Calculations on neutral $\mathrm{In_{Ga}}$ (site 1 of 3) in ordered In$_{0.25}$Ga$_{0.75}$Se$_{0.25}$S$_{0.75}$ (P3m1, #156) (32 atoms per supercell) with HSE06 yield a computed largest energy gap near the Fermi level of 1.961 eV and a computed electronic gap between occupied and empty levels of 1.961 eV.
Calculations on $\mathrm{O_{N}}$ (site 3 of 4) in ZrHf$_2$N$_4$ (R3m, #160) (O doping level: 12.5%) with optB86b-vdW yield a computed largest energy gap near the Fermi level of 0.861 eV and a computed electronic gap between occupied and empty levels of 0.000 eV.
With PBE+D4, we obtain for $\mathrm{Sb_{Si}}$ in Si$_2$CO$_6$ (C2, #5) (Sb doping level: 12.5%) a computed largest energy gap near the Fermi level of 3.585 eV and a computed electronic gap between occupied and empty levels of 0.703 eV.
Calculations on P substituting for O (next to 2 Zr) in Ba2HfZrO6 (P4/mmm) (1 in 18) with HSE06@PBE yield a computed largest energy gap near the Fermi level of 2.022 eV, a computed electronic gap between occupied and empty levels of 1.119 eV, a net spin magnetic moment per cell of 1 μ_B and a largest atomic spin magnetic moment of 0.255 μ_B.
With r²SCAN0, we obtain for neutral $\mathrm{V_{Ga}}$ in ordered In$_{0.25}$Ga$_{0.25}$Al$_{0.5}$P (P3m1, #156) (32 atoms per supercell) (remark: doubtful: the moment doesn't fit the electron count, so bands are partly filled on this k-mesh) a computed largest energy gap near the Fermi level of 1.137 eV, a computed electronic gap between occupied and empty levels of 0.000 eV, a net spin magnetic moment per cell of 2 μ_B and a largest atomic spin magnetic moment of 0.306 μ_B.
With LAK, we obtain for ScHF2 (P4/mmm) a computed largest energy gap near the Fermi level of 3.876 eV and a computed electronic gap between occupied and empty levels of 3.876 eV.
Experimentally, unstrained ZnIn2Se4 (defect chalcopyrite, I-4) has a band gap of 1.82 eV (photoelectric). With HSE06, we obtain for ZnIn2Se4 (I-4) (under -1% of biaxial strain in the (001) plane) a computed largest energy gap near the Fermi level of 1.898 eV and a computed electronic gap between occupied and empty levels of 1.898 eV.
With PBEsol, we obtain for a neutral H interstitial in LaYGeO5 (Pc) (32-atom cell) a computed largest energy gap near the Fermi level of 2.469 eV and a computed electronic gap between occupied and empty levels of 0.514 eV.
With PBE+D3(BJ), we obtain for a neutral Te vacancy (site 5 of 6) in Bi3SbTe6 (Cm) (30-atom cell) a computed largest energy gap near the Fermi level of 0.251 eV and a computed electronic gap between occupied and empty levels of 0.251 eV.
With PBE+D3(BJ), we obtain for $\mathrm{Zn_{In}}$ in ordered In$_{0.25}$Ga$_{0.75}$Se$_{0.5}$S$_{0.5}$ (P3m1, #156) (1 out of 4) (remark: doubtful: the moment doesn't fit the electron count, so bands are partly filled on this k-mesh) a computed largest energy gap near the Fermi level of 0.619 eV and a computed electronic gap between occupied and empty levels of 0.000 eV.
With BLYP+D3(BJ), we obtain for neutral $\mathrm{Zn_{Be}}$ (site 2 of 2) in Be$_3$ZnO$_4$ (I$\bar{4}$2m, #121) (+0.5% biaxial strain in the (001) plane, 32-atom supercell) (remark: doubtful: the cell isn't fully relaxed) a computed largest energy gap near the Fermi level of 4.231 eV and a computed electronic gap between occupied and empty levels of 4.231 eV.
Calculations on $\mathrm{Al_{Si}}$ in TiSiC$_2$ (R3m, #160) (biaxially strained by -1% in the ordered crystal's own (0001) plane, 1 out of 16) with PBE yield a computed largest energy gap near the Fermi level of 1.185 eV and a computed electronic gap between occupied and empty levels of 0.000 eV.
With HSE06@PBE, we obtain for $\mathrm{Hf_{Nb}}$ in a sheet of NbSe$_2$Br$_2$ (1 out of 6) a computed largest energy gap near the Fermi level of 1.638 eV, a computed electronic gap between occupied and empty levels of 1.638 eV, a net spin magnetic moment per cell of 1 μ_B and a largest atomic spin magnetic moment of 0.535 μ_B.
With WC, we obtain for $\mathrm{In_{Si}}$ in ZnSiO$_3$ (zinc metasilicate) (Ibam, #72) (In doping level: 25%) a computed largest energy gap near the Fermi level of 2.464 eV and a computed electronic gap between occupied and empty levels of 0.028 eV.
Calculations on neutral $\mathrm{V_{In}}$ in InAlS$_3$ (R$\bar{3}$, #148) (30 atoms per supercell) with PBE0 yield a computed largest energy gap near the Fermi level of 1.467 eV, a computed electronic gap between occupied and empty levels of 0.000 eV, a net spin magnetic moment per cell of 3 μ_B and a largest atomic spin magnetic moment of 0.405 μ_B.
In experiments on Ga0.75Al0.25As (alloy, F-43m), the band gap is 1.81 eV (film, 300 K, direct, reflectivity). Calculations on ordered Ga$_{0.75}$Al$_{0.25}$As (P$\bar{4}$m2, #115) (ε$_{biaxial}$ = +1%, strain plane (001)) with LDA yield a computed largest energy gap near the Fermi level of 0.520 eV and a computed electronic gap between occupied and empty levels of 0.520 eV.
Experiment gives PbHfO3 (Pbam) a band gap of 3.4 eV (perovskite, optical measurement). Calculations on PbHfO3 (Pbam) with r2SCAN yield a computed largest energy gap near the Fermi level of 3.173 eV and a computed electronic gap between occupied and empty levels of 3.173 eV.
In experiments on InN (P63mc), the band gap is 0.7 eV (approximate). Calculations on InN (indium nitride) with HSE03 yield a computed largest energy gap near the Fermi level of 0.396 eV and a computed electronic gap between occupied and empty levels of 0.396 eV.
Calculations on S substituting for P (next to 4 Al) in InAl2P2As (P3m1) (1 in 8) with PBEsol yield a computed largest energy gap near the Fermi level of 0.354 eV and a computed electronic gap between occupied and empty levels of 0.000 eV.
Calculations on $\mathrm{P_{S}}$ (site 1 of 2) in Ge$_6$S$_2$SeTe$_3$ (P1, #1) (1 out of 4) with PBE yield a computed largest energy gap near the Fermi level of 0.332 eV and a computed electronic gap between occupied and empty levels of 0.000 eV.
Calculations on $\mathrm{Al_{Mo}}$ in 2H-molybdenum disulfide (P6$_3$/mmc, #194) (1 out of 8) with LDA (remark: doubtful) yield a computed largest energy gap near the Fermi level of 0.589 eV.
Measurements on unstrained MgO (magnesia, Fm-3m) find a band gap of 7.8 eV. Calculations on MgO (I4/mmm) (under -1.2% of biaxial strain in the (001) plane) with HSE06@PBE yield a computed largest energy gap near the Fermi level of 6.371 eV and a computed electronic gap between occupied and empty levels of 6.371 eV.
With PBE, we obtain for neutral $\mathrm{Li_{i}}$ in Sc$_3$InO$_6$ (R3, #146) (40 atoms per supercell) a computed largest energy gap near the Fermi level of 3.067 eV and a computed electronic gap between occupied and empty levels of 0.000 eV.
Calculations on Mg$_2$TiGeO$_6$ (R3, #146) with r²SCAN+D3(BJ)-ATM yield a computed largest energy gap near the Fermi level of 3.637 eV and a computed electronic gap between occupied and empty levels of 3.637 eV.